First-principles data

According to PBEsol, Sn3GeO8 (space group Pmm2) (remark: doubtful: it includes the strain energy of another functional's geometry) has a formation energy of -1.72 eV per atom.

At the MS2 level, TiO2 (space group P3_221) (remark: doubtful: it includes the strain energy of another functional's geometry) shows a formation energy of -3.08 eV per atom. When TiO2 (P42/mnm) is measured, the formation enthalpy is -943.9 kJ/mol, or -3.261 eV/atom (298 K, CODATA review of thermochemical data).

According to LDA, a two-dimensional (2D) nanosheet of Sb4S3SeTe2 (remark: doubtful) has an electron affinity of 4.64 eV.

According to PBE, ordered Ga0.5Al0.5Bi (space group P-4m2) has a lattice constant a of 4.573 Å, a lattice constant c of 6.404 Å, a density of 6.382 g/cm³ and a mean distance to the nearest neighbour of 2.790 Å.

According to PBEsol, HfTaTiVSi8 (space group Cm) (-1% uniaxial strain along [010]) has a volume of 14.3 Å³ per atom.

At the r2SCAN level, Zn3GaAlO6 (space group R3m) shows a hole mass (harmonic mean over directions) of 1.190 m_e.

At the PBEsol level, MnSn2 (space group I4/mcm) ((100)-plane biaxial strain: -2.25%) shows a density of states within about 0.2 eV of the Fermi level of 0.553 states/eV per atom, a spin polarisation near the Fermi level of -33.36 %, a largest spin moment on one atom of 2.075 μB and a mean in-plane stress, positive in tension of -5.745 GPa. Experiment gives unstrained MnSn2 (I4/mcm) an ordered moment of 2.33 μB (for Mn, neutron diffraction).

At the PBEsol level, SnGe2SiO8 (space group P2/m) ((001) in-plane biaxial strain of +1%, no out-of-plane cell relaxation) shows an energy relative to the unstrained cell of 2.876 meV/atom and a mean in-plane stress, positive in tension of 5.253 GPa.

At the PBE level, TiRu2Cu (space group P4/mmm) (in the unit cell of TiRu2Al) shows a density of states within about 0.2 eV of the Fermi level of 1.233 states/eV per atom and a mean Fermi velocity of 3.144 10⁵ m/s.

According to PBEsol, K2Te3 (space group Pnma) (+1.2% [010]/[001] shear strain) has a calculated smallest direct gap of 0.765 eV.

According to PBEsol, Ca2Ge (space group P6_3/mmc) (external pressure of 2 GPa) has a lattice constant a of 5.015 Å, a lattice constant c of 6.771 Å, a density of 3.441 g/cm³, a mean distance to the nearest neighbour of 3.048 Å, a shortest distance from Ca to its first shell of neighbours of 2.895 Å and a longest distance from Ca to its first shell of neighbours of 3.386 Å.

At the PBE+D3(BJ) level, ZnS (space group Fm-3m) (external pressure of 12 GPa) (remark: doubtful) shows a density of states within about 0.2 eV of the Fermi level of 0.108 states/eV per atom.